Nb2CN [P4/nmm] was studied in DFT-LDA (remark: doubtful), where its density of states within about 0.4 eV of the Fermi energy equals 0.459 states/eV per atom. orthorhombic Hf3CoNiSi3 [Amm2] (+1.6% biaxial (001) strain at constant perpendicular cell length) was studied in DFT (PBE), where its density of states within about 0.4 eV of the Fermi energy equals 0.636 states/eV per atom, its E(ε) − E(0) equals 9.128 meV/atom and its mean in-plane stress σ_∥ (positive = tensile) equals 5.786 GPa. Nb7Co6 [R-3m] was studied in r2SCAN meta-GGA, where its density of states within about 0.4 eV of the Fermi energy equals 1.027 states/eV per atom. Within DFT-LDA, orthorhombic Na4Co4PAs3 [Pmm2] is found to have a density of states within about 0.4 eV of the Fermi energy of 0.697 states/eV per atom. Within vdW-DF, V5B2Si T2 phase is found to have a density of states within about 0.4 eV of the Fermi energy of 0.485 states/eV per atom. Within r2SCAN meta-GGA, delta-molybdenum mononitride [P63mc] (uniaxially strained by -4.5% along [0001]) (remark: doubtful: the average over energy may be far from the value at the Fermi level itself, and can even change the other way) is found to have a density of states within about 0.4 eV of the Fermi energy of 0.343 states/eV per atom. orthorhombic TaWMo2Se8 [Pmm2] was studied in DFT (PBE) (remark: doubtful), where its density of states within about 0.4 eV of the Fermi energy equals 0.273 states/eV per atom. orthorhombic Ti3Mo5N8 [Pmm2] (uniaxially strained by +1.5% along [001]) was studied in r2SCAN meta-GGA, where its density of states within about 0.4 eV of the Fermi energy equals 0.312 states/eV per atom, its E(ε) − E(0) equals 3.300 meV/atom and its σ (uniaxial, tension positive) equals 7.240 GPa. Within r2SCAN meta-GGA, ZrIrSi [Pnma] is found to have a density of states within about 0.4 eV of the Fermi energy of 0.497 states/eV per atom. cementite (Fe3C) [Pnma] was studied in rSCAN, where its density of states within about 0.4 eV of the Fermi energy equals 0.594 states/eV per atom, its spin polarization P close to the Fermi level equals -40.84 % and its largest single-site spin moment (m_max) equals 2.514 μ_B. Within r2SCAN meta-GGA, Cr5FeSe3Te3 [P3m1] (-1.5% biaxial strain in the (0001) plane) is found to have a density of states within about 0.4 eV of the Fermi energy of 0.607 states/eV per atom, a spin polarization P close to the Fermi level of 7.79 % and a largest single-site spin moment (m_max) of 3.782 μ_B. Within DFT (PBE), triclinic ZrNbSi2O8 [P1] (same cell size and shape as ZrTiSi2O8) (remark: doubtful) is found to have a density of states within about 0.4 eV of the Fermi energy of 0.352 states/eV per atom. Mo4S3Te5 [Pm] was studied in vdW-DF-cx, where its density of states within about 0.4 eV of the Fermi energy equals 0.382 states/eV per atom. Within DFT-LDA, trigonal VSn3S7Se [P3m1] is found to have a density of states within about 0.4 eV of the Fermi energy of 0.305 states/eV per atom, a spin polarization P close to the Fermi level of 68.33 % and a largest single-site spin moment (m_max) of 1.499 μ_B. Within SCAN, Ru5Pt [Pmmn] is found to have a density of states within about 0.4 eV of the Fermi energy of 0.891 states/eV per atom. Within DFT (PBEsol), orthorhombic WGeSi [Ibam] (uniaxially strained by +2.4% along [010]) is found to have a density of states within about 0.4 eV of the Fermi energy of 0.196 states/eV per atom, an E(ε) − E(0) of 9.986 meV/atom and a σ (uniaxial, tension positive) of 9.359 GPa. monoclinic Nb2AsP [Cm] (uniaxially strained by -4.5% along [100]) was studied in revPBE, where its density of states within about 0.4 eV of the Fermi energy equals 0.264 states/eV per atom. Within DFT-LDA, tetragonal La3Ti2AlO9 [P4/mmm] (+1% biaxial strain parallel to (100)) is found to have a density of states within about 0.4 eV of the Fermi energy of 0.264 states/eV per atom. Within r2SCAN meta-GGA, orthorhombic WRuIr2O8 [Cmmm] (-2% biaxial strain parallel to (100)) is found to have a density of states within about 0.4 eV of the Fermi energy of 0.332 states/eV per atom, an E(ε) − E(0) of 19.15 meV/atom and a mean in-plane stress σ_∥ (positive = tensile) of -14.25 GPa. trigonal In2AlP3 [P-3m1] (ordering with P3m1 symmetry, 17% of pairs unlike) was studied in DFT (PBE), where its density of states within about 0.4 eV of the Fermi energy equals 0.399 states/eV per atom and its configurational energy relative to the ordered P-3m1 structure containing 33% unlike pairs equals 4.734 meV/atom. trigonal Au7Ag3Sn2Bi3 [P3m1] was studied in r2SCAN meta-GGA, where its density of states within about 0.4 eV of the Fermi energy equals 0.338 states/eV per atom. monoclinic Nb2VN3 [C2/m] was studied in DFT (PBEsol), where its density of states within about 0.4 eV of the Fermi energy equals 0.512 states/eV per atom. Within r2SCAN meta-GGA, orthorhombic mercury(II) sulfide [Cmcm] is found to have a density of states within about 0.4 eV of the Fermi energy of 0.317 states/eV per atom. Pt5Ni3Ge2Si6 [Pm] (+2.25% uniaxial strain along [100]) was studied in DFT (PBE), where its density of states within about 0.4 eV of the Fermi energy equals 0.311 states/eV per atom, its E(ε) − E(0) equals 4.270 meV/atom and its σ (uniaxial, tension positive) equals 3.979 GPa. orthorhombic Mg14SiPb [Amm2] was studied in r2SCAN meta-GGA, where its density of states within about 0.4 eV of the Fermi energy equals 0.381 states/eV per atom. GaB5N5As [P3m1] (on the lattice of GaB5N5P) was studied in DFT-LDA, where its density of states within about 0.4 eV of the Fermi energy equals 0.276 states/eV per atom. orthorhombic HfWTi2O8 [Cmmm] was studied in optB88-vdW, where its density of states within about 0.4 eV of the Fermi energy equals 0.463 states/eV per atom, its spin polarization P close to the Fermi level equals 34.52 % and its largest single-site spin moment (m_max) equals 0.798 μ_B. Within r2SCAN meta-GGA, Pt2Ge3 [Pnma] is found to have a density of states within about 0.4 eV of the Fermi energy of 0.263 states/eV per atom. Within MS2, rhombohedral MgTc4O8 [R-3m] is found to have a density of states within about 0.4 eV of the Fermi energy of 0.345 states/eV per atom. tetragonal Nb2CuCo [P4/mmm] was studied in DFT (PBE), where its density of states within about 0.4 eV of the Fermi energy equals 0.978 states/eV per atom and its largest single-site spin moment (m_max) equals 0.685 μ_B. Within DFT (PBEsol), C14 Laves phase TiFe2 [P63/mmc] (+3.6% uniaxial strain along [0001], other dimensions held) (remark: doubtful) is found to have a density of states within about 0.4 eV of the Fermi energy of 1.161 states/eV per atom, a spin polarization P close to the Fermi level of -6.84 % and a largest single-site spin moment (m_max) of 1.729 μ_B. When TiFe2 (P63/mmc) is measured, the ordered moment is 1.4 μB (for Fe, the largest, on the 6h site, at 4 K). tetragonal Zr3Nb3C2N4 [P4mm] (+3% biaxial (001) strain at constant perpendicular cell length) was studied in DFT (PBE), where its density of states within about 0.4 eV of the Fermi energy equals 0.393 states/eV per atom and its mean in-plane stress σ_∥ (positive = tensile) equals 17.37 GPa.